First-principles data

SCAN gives alpha-GeTe (R3m) (+2.4% uniaxial strain along [0001]) (remark: without LO-TO splitting) a highest-frequency Γ mode without LO–TO splitting of 137 cm-1. Experiment gives unstrained GeTe (R3m) a highest zone-centre phonon of 123 cm⁻¹ (Raman).
DFT (PBE) predicts that zinc-blende Si0.5Ge0.5 (F-43m) (biaxial ε∥ = -1.6%, (110) plane) (remark: without LO-TO splitting) has a highest-frequency Γ mode without LO–TO splitting of 411 cm-1. In experiments on Si0.5Ge0.5 (diamond-type random alloy, Fd-3m), the highest zone-centre phonon is 490 cm⁻¹ (film, 300 K, Raman scattering).
CHGNet 0.3.0 (machine-learned potential) gives hexagonal molybdenum phosphide (remark: without LO-TO splitting) a highest-frequency Γ mode without LO–TO splitting of 271 cm-1. Experimentally, MoP (P-6m2) has a highest zone-centre phonon of 409 cm⁻¹ (single crystal, Raman at room temperature).
PET-OMat-S (machine-learned potential) predicts that In2GaBSb4 (Pm) (remark: without LO-TO splitting) has a highest-frequency Γ mode without LO–TO splitting of 494 cm-1.
AM05 gives KMgScN2 (P-4m2) (+2.4% uniaxial strain along [001]) (remark: without LO-TO splitting) a highest-frequency Γ mode without LO–TO splitting of 504 cm-1.
SevenNet-l3i5 (machine-learned potential) predicts that the Ag-Cu-Sn compound Ag2CuSn (Pmm2) (remark: without LO-TO splitting) has a highest-frequency Γ mode without LO–TO splitting of 152 cm-1.
MACE-MPA-0 (machine-learned potential) predicts that hafnium tantalum niobium carbide (Hf2Ta3NbC6) (Pm) (remark: without LO-TO splitting) has a highest-frequency Γ mode without LO–TO splitting of 662 cm-1.
DFT (r2SCAN) predicts that elpasolite (dipotassium sodium hexafluoroaluminate) (biaxial ε∥ = -2.25%, (111) plane) (remark: without LO-TO splitting) has a highest-frequency Γ mode without LO–TO splitting of 610 cm-1. As measured, unstrained K2NaAlF6 (Fm-3m) has a highest zone-centre phonon of 590 cm⁻¹ (infrared band).
CHGNet 0.3.0 (machine-learned potential) gives ordered Ge0.375Si0.625 (Amm2) (biaxial ε∥ = +4.5%, (001) plane) (remark: without LO-TO splitting) a highest-frequency Γ mode without LO–TO splitting of 379 cm-1.
MACE-MPA-0 (machine-learned potential) predicts that cobalt diantimonide (Pa-3) (remark: without LO-TO splitting) has a highest-frequency Γ mode without LO–TO splitting of 228 cm-1.
GFN1-xTB (tight binding) gives In8N7As (Fmm2) (remark: without LO-TO splitting) a highest-frequency Γ mode without LO–TO splitting of 435 cm-1.
DFT (PBEsol) predicts that hexagonal zinc selenide (biaxial ε∥ = +1%, (0001) plane) (remark: without LO-TO splitting) has a highest-frequency Γ mode without LO–TO splitting of 212 cm-1. When unstrained ZnSe (zinc blende, F-43m) is measured, the highest zone-centre phonon is 205 cm⁻¹ (powder, 300 K, Raman scattering).
DFT (PBE) predicts that half-Heusler ZrPtSn (remark: without LO-TO splitting) has a highest-frequency Γ mode without LO–TO splitting of 183 cm-1.
DFT (PBEsol) predicts that ordered Ga0.5Al0.5N (P3m1) (biaxial ε∥ = -3%, (0001) plane) (remark: without LO-TO splitting) has a highest-frequency Γ mode without LO–TO splitting of 852 cm-1.
CHGNet 0.3.0 (machine-learned potential) predicts that CoNiTe2 (P-3m1) (remark: without LO-TO splitting) has a highest-frequency Γ mode without LO–TO splitting of 239 cm-1.
PET-OMat-S (machine-learned potential) gives the Ti-Co-Al compound TiCoAl2 (P4/mmm) (remark: without LO-TO splitting) a highest-frequency Γ mode without LO–TO splitting of 395 cm-1.
DFT (PBEsol) predicts that ordered Hf0.5Zr0.5O2 (P-4m2) (biaxial ε∥ = +1.5%, (100) plane) (remark: without LO-TO splitting) has a highest-frequency Γ mode without LO–TO splitting of 648 cm-1.
DFT (LDA) predicts that BiTe (Fm-3m) (+0.5% biaxial strain in the (110) plane) (remark: without LO-TO splitting) has a highest-frequency Γ mode without LO–TO splitting of 108 cm-1. Experimentally, BiTe (P-3m1) has a highest zone-centre phonon of 128 cm⁻¹ (film, Raman at room temperature).
optB88-vdW gives gold bismuth chloride (AuBiCl4) (C2/m) (remark: without LO-TO splitting) a highest-frequency Γ mode without LO–TO splitting of 228 cm-1.
MACE-MPA-0 (machine-learned potential) predicts that Al3SbAs2 (P3m1) (biaxial ε∥ = -4.5%, (0001) plane) (remark: without LO-TO splitting) has a highest-frequency Γ mode without LO–TO splitting of 371 cm-1.
GFN1-xTB (tight binding) gives Ga4Al2P5As (Pmm2) (remark: without LO-TO splitting) a highest-frequency Γ mode without LO–TO splitting of 398 cm-1.
MACE-MPA-0+D3(BJ) (machine-learned potential) gives β-InSe (P63/mmc) (+1.6% biaxial strain in the (0001) plane, other dimensions held) (remark: without LO-TO splitting) a highest-frequency Γ mode without LO–TO splitting of 214 cm-1. In the lab, unstrained InSe (P63/mmc) shows a highest zone-centre phonon of 227 cm⁻¹ (micro-Raman at room temperature).
PET-MAD-S 1.6 (machine-learned potential) predicts that SrZnF4 (P4/mmm) (remark: without LO-TO splitting) has a highest-frequency Γ mode without LO–TO splitting of 425 cm-1.
optB88-vdW gives chalcopyrite CdGeAs2 (I-42d) (remark: without LO-TO splitting) a highest-frequency Γ mode without LO–TO splitting of 240 cm-1. When it is measured, the highest zone-centre phonon is 274 cm⁻¹ (at room temperature, by Raman scattering, on a slice of an ingot).
DFT (r2SCAN) predicts that In2GaPAs2 (P3m1) (remark: without LO-TO splitting) has a highest-frequency Γ mode without LO–TO splitting of 356 cm-1.
PET-OMat-S (machine-learned potential) gives MnSe (P63/mmc) (at 4 GPa) (remark: not the ground state; without LO-TO splitting) a highest-frequency Γ mode without LO–TO splitting of 211 cm-1.
rVV10 predicts that InSbSe3 (R3m) (biaxial ε∥ = -1.5%, (0001) plane) (remark: without LO-TO splitting) has a highest-frequency Γ mode without LO–TO splitting of 198 cm-1.
PBE+D3(BJ) gives W2S3Se (Pmm2) (+2% uniaxial strain along [001], other dimensions held) (remark: without LO-TO splitting) a highest-frequency Γ mode without LO–TO splitting of 424 cm-1.
DFT (PBEsol) predicts that TaAs (I41md) (+1% biaxial strain in the (001) plane) (remark: without LO-TO splitting) has a highest-frequency Γ mode without LO–TO splitting of 257 cm-1. As measured, TaAs (I41md) has a highest zone-centre phonon of 261 cm⁻¹ (at room temperature, by polarised Raman scattering, on a single crystal).
DFT (PBE) predicts that indium scandium aluminum nitride (InSc2AlN4) (P2/m) (remark: without LO-TO splitting) has a highest-frequency Γ mode without LO–TO splitting of 661 cm-1.
DFT (r2SCAN) gives L12 Pd3Sn (Pm-3m) (remark: without LO-TO splitting) a highest-frequency Γ mode without LO–TO splitting of 198 cm-1.
DFT (r2SCAN) predicts that ordered Ge0.125Si0.875 (Pmm2) (shear strain of +4.5% between the [100] and [010] directions) (remark: without LO-TO splitting) has a highest-frequency Γ mode without LO–TO splitting of 511 cm-1.